AuGeTe₄, thin (100)-oriented layer, about 10 Å thick (on the ordered crystal's own axes), with S for the outermost Te | rMS-RPBEl (remark: doubtful) | density of states N(E) averaged over approximately EF ± 0.2 eV: 0.418 states/eV per atom
Sr5Bi2O2 [P4/mmm] | LDA (remark: doubtful: it includes the strain energy of another functional's geometry) | formation energy from the elements: -1.89 eV/atom
Ba3LaS4 [P2/c], (110) surface, 11.1 Å film | PBEsol | work function Φ: 1.75 eV
Ti₄CN₃ (010) surface [P2/c, #13], 12.0 Å film | r2SCAN+D3(BJ) | density of states N(E) averaged over approximately EF ± 0.2 eV: 0.385 states/eV per atom
CrAg₂O₂ (101̄0) surface [P3̄m1, #164], 10.1 Å film | MS-B86bl | density of states N(E) averaged over approximately EF ± 0.2 eV: 0.267 states/eV per atom | spin polarization near the Fermi level: 66.43 % | highest spin magnetic moment among all atomic sites: 2.807 Bohr magnetons
Sc₅NO₅ [C2/m, #12] | r²SCAN | formation energy from the elements: -3.32 eV/atom
V₂SrO₅ [P2₁/m, #11], v_O⁰ (next to 3 V), 32-atom cell | vdW-DF-cx | M_tot per cell: 0.000 Bohr magnetons | highest spin magnetic moment among all atomic sites: 0.936 Bohr magnetons
Pt₂Rh [I4₁/amd, #141] | PBEsol | average volume per atom: 14.5 A^3/atom
V4W5 [I4/mmm] | PBEsol | computed band gap Eg: 0.00 eV
Al₆Pd₄Ca [P6̄m2, #187], Pdᵢ⁰, 33-atom cell | vdW-DF-cx | density of states N(E) averaged over approximately EF ± 0.4 eV: 0.328 states/eV per atom
FeMnCeGe₂ [I4̄m2, #119] | PBEsol | ρ_calc: 8.079 g/cm³ | mean nearest-neighbour distance: 2.512 angstrom | Fe–neighbour distance averaged over the 4 closest atoms: 2.369 angstrom | Mn–neighbour distance averaged over the 4 closest atoms: 2.369 angstrom
Lu2Si2O7 [C2/m], In substituting for Si, 1 in 8 | PBEsol | computed largest gap near EF: 4.261 eV | computed electronic gap between occupied and empty levels: 0.000 eV; vs measured: undoped Lu2Si2O7 (C2/m): optical gap 7.15 eV (10 K, exciton peak in synchrotron VUV luminescence excitation)
MoNb₂Hf [P4/mmm, #123] | PET-MAD-S 1.6 (machine-learned potential) | min. optical phonon freq. at Γ (imag. as negative): 103.1 cm-1
Rh₃La₄ [I4̄3d, #220], V_Rh⁰, 28-atom cell, Rh-rich | PBEsol | formation energy: 1.13 eV
ZrNb2MoN4 [P3m1], neutral N vacancy (next to 3 Mo and 3 Nb), 32-atom cell, from the pure elements | HSE06 (remark: doubtful: it includes the strain energy of another functional's geometry) | formation energy: 1.16 eV
IrCa₆Sr₂ [Fm3̄m, #225], Pt_Ir, 1 in 4 | HSE06 | substitution energy: -1.26 eV